Simulation summary

* monoclinic Mo₃S₂Se₄ (Cm, No. 8), (001) biaxial strain, ε = +2.25%: SCAN+rVV10 calculated bandgap 1.02 eV
* tetragonal LaZn₃Al (I4mm, No. 107), at a pressure of 2 GPa: OFR2 calculated bandgap 0.00 eV
* cubic lanthanum hexaboride (Pm3̄m, No. 221): TASK calculated bandgap 0.00 eV
* Cs2UO2Cl4 (C2/m), +0.75% biaxial strain in the (001) plane: MGGAC calculated bandgap 2.45 eV
* SnPt2S3Se3 (P3m1): GW (G₀W₀@PBEsol) calculated bandgap 0.96 eV
* orthorhombic hafnium pentatelluride (Cmcm, No. 63), ε = +3% along [001], all other strain components zero: r2SCAN+D3(BJ) calculated bandgap 0.00 eV [experiment: unstrained HfTe5 (Cmcm): band gap = 0.01 eV (single crystal, 15 K, ARPES)]
* tetragonal CaAg₆Ge₂ (P4/mmm, No. 123), (001) biaxial strain, ε = -2%: HSE06 calculated bandgap 0.00 eV
* tetragonal Pb₄SnS₃Se₂ (I4/mmm, No. 139), at a pressure of 4 GPa: B3LYP calculated bandgap 0.79 eV
* monoclinic LaPtAu₂ (C2/c, No. 15), ε = +2.4% along [100], all other strain components zero: GGA-PBEsol calculated bandgap 0.00 eV
* monoclinic BaAuAg (C2/m, No. 12), at the lattice parameters of SrAuAg: GGA-PBEsol calculated bandgap 0.00 eV
* trigonal ZrAs₂O₆F₂ (P3̄m1, No. 164), uniaxial [0001] strain of -1.2%: evGW0@r2SCAN calculated bandgap 7.29 eV
* Ru4IrCo (P3m1): LDA calculated bandgap 0.00 eV